HSE06@PBE gives Al3Ga5S2Se6 in P3m1 a theoretical largest Eg near the Fermi energy of 1.692 eV and a theoretical energy gap between occupied and unoccupied states of 1.692 eV. DFT-HSE06 predicts that a substitutional Bi impurity at the Ti site in STO (SrTiO3) in R3m (1 out of 7) has a theoretical largest Eg near the Fermi energy of 1.590 eV, a theoretical energy gap between occupied and unoccupied states of 1.108 eV, a net spin magnetic moment per cell of 1 Bohr magnetons and a maximum atom-resolved spin moment of 0.136 Bohr magnetons. Experiment gives undoped SrTiO3 (perovskite, Pm-3m) a band gap of 3.25 eV (indirect). PBE+D3(BJ) gives MoSSe in P3m1 a theoretical largest Eg near the Fermi energy of 0.312 eV and a theoretical energy gap between occupied and unoccupied states of 0.312 eV. In the lab, MoSSe (P3m1) shows an optical gap of 1.78 eV (film, 1 layer, 0 K, photoluminescence of the neutral exciton). DFT-r2SCAN predicts that S2SeZn3 in Cm has a theoretical largest Eg near the Fermi energy of 2.179 eV and a theoretical energy gap between occupied and unoccupied states of 2.179 eV. DFT (LDA) predicts that a substitutional Br impurity at the Te site (next to 3 Mn) in Bi2MnTe4 in R-3m (1 out of 16) (remark: doubtful: the moment doesn't fit the electron count, so bands are partly filled on this k-mesh) has a theoretical largest Eg near the Fermi energy of 0.340 eV and a theoretical energy gap between occupied and unoccupied states of 0.000 eV. Measurements on undoped Bi2MnTe4 (R-3m) find a band gap of 0.17 eV (single crystal, 30 K, infrared interband onset). DFT-PBE predicts that Ta2O5 in Pmmn has a theoretical largest Eg near the Fermi energy of 1.995 eV and a theoretical energy gap between occupied and unoccupied states of 1.995 eV. When Ta2O5 (Amm2) is measured, the band gap is 4.0 eV (powder, diffuse reflectance). DFT-HSE06 gives Al4As5Ga2P in P3m1 a theoretical largest Eg near the Fermi energy of 1.941 eV and a theoretical energy gap between occupied and unoccupied states of 1.941 eV. HSE06@PBE gives a substitutional Al impurity at the Ge site (site 2 of 2) in ordered Ge0.75Si0.25O2 in C2 (1 out of 6) a theoretical largest Eg near the Fermi energy of 5.045 eV, a theoretical energy gap between occupied and unoccupied states of 0.576 eV, a net spin magnetic moment per cell of 1 Bohr magnetons and a maximum atom-resolved spin moment of 0.129 Bohr magnetons. DFT-PBEsol predicts that a substitutional W impurity at the Nb site in rhombohedral potassium niobate (25% W doping) has a theoretical largest Eg near the Fermi energy of 1.372 eV and a theoretical energy gap between occupied and unoccupied states of 0.000 eV. DFT-HSE06 gives Ga substituting for W in a sheet of WMoS4 (16.7% Ga) (remark: doubtful) a theoretical largest Eg near the Fermi energy of 0.854 eV and a net spin magnetic moment per cell of 1 Bohr magnetons. HSE06@PBE predicts that a substitutional P impurity at the O site (site 1 of 4) in ordered Sn0.5Si0.5O2 in P21 (1 out of 16) has a theoretical largest Eg near the Fermi energy of 2.414 eV, a theoretical energy gap between occupied and unoccupied states of 2.414 eV, a net spin magnetic moment per cell of 1 Bohr magnetons and a maximum atom-resolved spin moment of 0.326 Bohr magnetons. AM05 gives a neutral S vacancy defect in CuLi5O2S in P4/mmm (36 atoms/cell) a theoretical largest Eg near the Fermi energy of 1.336 eV and a theoretical energy gap between occupied and unoccupied states of 0.317 eV. DFT-PBEsol gives a substitutional Cl impurity at the S site (site 1 of 3) in Be2S3Se3Zn4 in P1 (1 out of 9) a theoretical largest Eg near the Fermi energy of 1.798 eV and a theoretical energy gap between occupied and unoccupied states of 0.000 eV. DFT-HSE06 predicts that C substituting for N in Li2MnN2 in P-3m1 (4.17% C) has a theoretical largest Eg near the Fermi energy of 1.272 eV, a theoretical energy gap between occupied and unoccupied states of 0.494 eV, a net spin magnetic moment per cell of 35 Bohr magnetons and a maximum atom-resolved spin moment of 3.164 Bohr magnetons. DFT-PBEsol gives a substitutional Zn impurity at the Cu site (site 4 of 4) in copper iodide (CuI) in R3m (6.25% Zn doping) (remark: doubtful: the moment doesn't fit the electron count, so bands are partly filled on this k-mesh) a theoretical largest Eg near the Fermi energy of 0.720 eV and a theoretical energy gap between occupied and unoccupied states of 0.000 eV. Measurements on undoped CuI (F-43m) find a band gap of 3.0 eV (approximate). r2SCANh predicts that WMo3S8 in Pmm2 has a theoretical largest Eg near the Fermi energy of 1.345 eV and a theoretical energy gap between occupied and unoccupied states of 1.345 eV. DFT-HSE06 predicts that a neutral Se vacancy in InGa3SeS3 in P3m1 (32-atom cell) has a theoretical largest Eg near the Fermi energy of 0.794 eV and a theoretical energy gap between occupied and unoccupied states of 0.794 eV. DFT-PBEsol predicts that a neutral N vacancy defect (site 1 of 5) in ordered In0.4Ga0.6N in R3m (30 atoms/cell) (remark: doubtful: the moment doesn't fit the electron count, so bands are partly filled on this k-mesh) has a theoretical largest Eg near the Fermi energy of 0.646 eV and a theoretical energy gap between occupied and unoccupied states of 0.000 eV. As measured, In0.4Ga0.6N (alloy, P63mc) has a band gap of 2.05 eV (film, optical transmission). DFT-PBE gives Ge2N4Si in I-42d a theoretical largest Eg near the Fermi energy of 2.367 eV and a theoretical energy gap between occupied and unoccupied states of 2.367 eV. PBE0@PBE gives a neutral Si-on-Mg antisite defect (site 1 of 2) in GeMg4O8Si in P3m1 (28 atoms/cell) (remark: doubtful) a theoretical largest Eg near the Fermi energy of 2.747 eV. DFT-HSE06 predicts that a neutral O interstitial in SrPbTi2O6 in Pmm2 (30-atom cell) (remark: doubtful: the step to a band edge, which was taken from another method's bands, may not hold here) has a theoretical largest Eg near the Fermi energy of 3.674 eV and a theoretical energy gap between occupied and unoccupied states of 3.674 eV. As measured, Pb0.5Sr0.5TiO3 (alloy) has an optical gap of 3.55 eV (film). HSE06@PBE gives wurtzite aluminum phosphide a theoretical largest Eg near the Fermi energy of 2.770 eV and a theoretical energy gap between occupied and unoccupied states of 2.770 eV. As measured, AlP (phase not stated) has a band gap of 2.45 eV (approximate). r2SCAN+rVV10 gives a substitutional N impurity at the O site (2-fold site) in BaGe2MgO8Sr2 in P-3m1 (1 out of 16) a theoretical largest Eg near the Fermi energy of 3.386 eV and a theoretical energy gap between occupied and unoccupied states of 0.000 eV. DFT-HSE06 gives N substituting for O (site 1 of 2) in TiSiO4 in C2 (under +0.5% of biaxial strain in the (110) plane ({100} on the underlying cubic axes), 25% N) a theoretical largest Eg near the Fermi energy of 1.984 eV, a theoretical energy gap between occupied and unoccupied states of 1.203 eV, a net spin magnetic moment per cell of 1 Bohr magnetons and a maximum atom-resolved spin moment of 0.581 Bohr magnetons. PW91 gives I at a substitutional site in selenium (Se) in P3121 (1 out of 27) a theoretical largest Eg near the Fermi energy of 0.210 eV and a theoretical energy gap between occupied and unoccupied states of 0.000 eV. Measurements on undoped Se (hexagonal, P3121) find a band gap of 1.74 eV (300 K, direct). DFT-PBEsol predicts that a substitutional Bi impurity at the Sn site in ordered Sn0.1Si0.9 in I-4m2 (1 out of 5) has a theoretical largest Eg near the Fermi energy of 0.233 eV and a theoretical energy gap between occupied and unoccupied states of 0.000 eV. DFT (LDA) predicts that LiORb in P63/mmc has a theoretical largest Eg near the Fermi energy of 2.538 eV and a theoretical energy gap between occupied and unoccupied states of 2.538 eV. DFT (LDA) predicts that ordered Ge1.5Si1.5N4 in C2 has a theoretical largest Eg near the Fermi energy of 3.104 eV and a theoretical energy gap between occupied and unoccupied states of 3.104 eV. DFT-r2SCAN gives a 2D slab of ordered PtSe1.75Te0.25 a theoretical largest Eg near the Fermi energy of 0.267 eV and a theoretical energy gap between occupied and unoccupied states of 0.267 eV. PBE0@PBE gives ordered Hf0.5Zr0.5O2 in P-4m2 a theoretical largest Eg near the Fermi energy of 6.990 eV and a theoretical energy gap between occupied and unoccupied states of 6.990 eV. DFT-r2SCAN predicts that a neutral N vacancy defect (next to 3 Al and 1 Ga) in Al3GaIn2N6 in Cm (36 atoms/cell) has a theoretical largest Eg near the Fermi energy of 1.801 eV and a theoretical energy gap between occupied and unoccupied states of 0.000 eV. PBEsol0 predicts that a neutral Cl vacancy defect in vacancy-ordered double perovskite rubidium hexachlorotellurate (36 atoms/cell) (remark: doubtful) has a theoretical largest Eg near the Fermi energy of 2.396 eV. When undoped Rb2TeCl6 (Fm-3m) is measured, the optical gap is 2.38 eV (300 K, diffuse reflectance).